Simulation summary

| Crystal | Symmetry | Case | Functional | Remark | Result | measured |
|---|---|---|---|---|---|---|
| SrFeP2O7 | P21/c | - | r2SCAN+U | - | largest atomic magnetic moment 3.40 μB; μ_0M_s 0.00 T; energy gain of the FM state over the most stable alternative spin configuration -1 meV per magnetic atom | - |
| kyawthuite (bismuth antimonate) | C2/c | - | HSE06 with independent particles | - | Vd (HSE06 bands) 28.6; electronic contribution to the relative permittivity from HSE06 bands at the independent-particle level 4.46 | - |
| Ti2TaAlC2 | P63/mmc | - | r2SCAN+rVV10 | - | net spin moment 0.0 μB/atom | - |
| ilmenite-type manganese titanate | - | - | HSE06, on the structure from r2SCAN+U, of the electrons alone, at long wavelengths | - | refractive index 2.248; birefringence 0.175 | refractive index 2.481 (at 589 nm, middle principal value), size of the birefringence 0.27 (pyrophanite, at 589 nm) |
| ZrNbC2 | R-3m | - | DFT (r2SCAN) | - | spread of SC gap Δ(k) over the FS, r2SCAN 32 %; clean-limit coherence length 88 nm; clean-limit London penetration depth (r2SCAN) 44 nm; r2SCAN product λ⟨ω²⟩ of EPC constant and mean square phonon frequency 1287 meV²; α²F-weighted log-average phonon energy from r2SCAN 32.3 meV | - |
| Bi2Ge2S5 | P-3m1 | - | r2SCAN+D4 | - | crystallographic density Dx 5.65 g/cc; decomposition energy ΔEd (compound minus competing phases) 90 meV/atom | - |
| SrTiTeO6 | P312 | - | Boltzmann equation in r2SCAN | - | coherence fraction κC/(κP + κC) at 300 K from r2SCAN BTE calculations 3.10 %; ratio of κL in the most conductive direction to that in the least conductive at 300 K (Boltzmann transport, r²SCAN) 1.71; lowest directional κL at 300 K (r2SCAN, phonon BTE) 4.02 W/m·K; average phonon broadening relative to mode frequency at 300 K from the BTE with the r2SCAN functional 1.77 %; direction-averaged lattice contribution to the thermal conductivity at 300 K from Boltzmann transport theory at the r2SCAN level 5.93 W/m·K; r²SCAN κl,avg at T = 300 K and grain size d = 20 nm 2.7 W/m·K | - |
| Sr2MgGe3 | Pnma | - | DFT (r2SCAN) | - | volume per atom 27 Å³ per atom | - |
| Ca2Ga3Ge | P3m1 | - | r2SCAN, for the best-conducting or the mean polarisation | above a zero of ε1 at 0.90 eV that is too damped to count | lowest plasmon resonance energy (max-conductivity or avg. polarization) 13.18 eV | - |
| BeGeAs2 | I-42d | - | DD-r2SCANH with spin-orbit coupling | - | offset of the lowest direct gap above the band gap computed with DD-r²SCANH 0.45 eV | - |
| SrZnOSe | P63mc | (20-21) facet | DFT (r2SCAN) | - | surface energy γ 0.7 J/m2 | - |
| alpha-lithium boron nitride | - | - | G0W0 with the Bethe-Salpeter equation (from r2SCAN) | - | G0W0-BSE energy of the first direct exciton 5.48 eV; calculated exciton binding energy Eb accounted for in the optical band gap 0.73 eV | - |
| ZnAlON | Pmc21 | - | Boltzmann equation in r2SCAN | - | coherence fraction κC/(κP + κC) at 300 K from r2SCAN BTE calculations 0.66 %; ratio of κL in the most conductive direction to that in the least conductive at 300 K (Boltzmann transport, r²SCAN) 1.31; lowest directional κL at 300 K (r2SCAN, phonon BTE) 22.18 W/m·K; average phonon broadening relative to mode frequency at 300 K from the BTE with the r2SCAN functional 1.04 %; mean phonon thermal conductivity at 300 K calculated with the r2SCAN functional 25.8 W/m·K | - |
| PdCd2In | P63/mmc | - | DFT (r2SCAN) | - | heat of formation -0.3 eV per atom | - |
| Ni2Ru | Immm | - | DFT (r2SCAN) | - | heat of formation 0.1 eV per atom | - |
| La4MgTi3O12 | P-1 | (11-2) facet | DFT (r2SCAN) | - | surface energy γ 1.2 J/m2 | - |
| Tb3Au3Ga8 | Immm | (011) facet | DFT (r2SCAN) | - | surface energy γ 1.0 J/m2 | - |
| HfBi | Cmcm | - | vdW-DF3-opt2 | - | heat of formation -0.2 eV per atom | - |
| α-quartz-type boron arsenate | - | - | DFT (r2SCAN) | - | calculated bandgap 5.2 eV | - |
| Cu2ZnSiTe3S | Cm | - | DFT (r2SCAN) | - | bulk elastic modulus 62 GPa | - |
| CdBeS2 | Pna21 | - | a thermal average over PBEsol's bands (fitted to HSE06's) | - | conduction-band conductivity mass m*σ based on HSE06 band energies 0.302 m₀ | - |
| Hf3Si2 | P4/mbm | element: Hf | DFT (r2SCAN) | - | average screening-induced shift of the hafnium 4f7/2 level 0.09 eV | - |
| germanium tetrafluoride (GeF4) | I-43m | - | r2SCAN+rVV10 | - | calculated minimum direct energy gap 6.69 eV | - |
| Na3Cd2In9 | Immm | (121) facet | r2SCAN+rVV10 | perhaps lowered by a distortion | surface energy γ 0.7 J/m2 | - |
| Ba3Sc4O9 | R-3m | - | DFT (r2SCAN) | - | volume per atom 14 Å³ per atom | - |
| Co4Ni7Cu | P-3m1 | - | DFT (r2SCAN) | - | fraction of the positive contribution to thermal expansion canceled by modes with negative Grüneisen parameters at 300 K (r2SCAN) 0.00 %; αV/3 at 300 K (r2SCAN, full QHA) 12.6 ppm/°C; per-kelvin thermal expansion mismatch stress on a silicon wafer (using the r2SCAN expansivity) 3.40 MPa/K | - |
| β-cadmium orthotellurate | - | - | DFT (r2SCAN) | - | calculated bandgap 1.4 eV | - |
| stannite Cu2BeSnS4 | - | - | strained cells' stresses (r2SCAN) | - | longitudinal modulus CL as entered in AMSET 132 GPa | - |
| β-silicon nitride | - | - | hybrid DFT (HSE06) | without LO-TO splitting | maximum zone-center phonon frequency (no LO-TO splitting) 1077 cm⁻¹ | highest zone-centre phonon 1047 cm⁻¹ (Raman) |
| Mg3Ga2Se6 | R3 | - | hybrid DFT (HSE06) | - | calculated bandgap 2.4 eV | - |
| SrRh2P2 | I4/mmm | - | DFT-PBEsol | - | rigidity modulus 44 GPa; elastic modulus 114 GPa | - |
| RuBe2 | P63/mmc | - | r2SCAN, with independent particles | - | imaginary part of the film's refractive index at 193 nm 1.67; film refractive index at 193 nm 1.32; film thickness required to reach an optical density of 3 at 193 nm 66 nm | - |